Computed values

Eu2C6SF (P3m1) by DFT (r2SCAN) → calculated E$_g$ 0.0 eV
cubic Ag$_3$AsO$_4$ (P$\bar{4}$3n) by hybrid DFT (HSE06) → calculated E$_g$ 1.2 eV [lab value: optical gap = 1.55 eV (from a Tauc plot for direct transitions, at an unstated temperature, by diffuse reflectance, on a powder)]
rhombohedral LiErTe$_2$ (R$\bar{3}$m) by hybrid DFT (HSE06) (remark: 4f levels left out) → calculated E$_g$ 1.5 eV
Cs3ZnBr5 (I4/mcm) by DD-r2SCANH with spin-orbit coupling → calculated E$_g$ 6.6 eV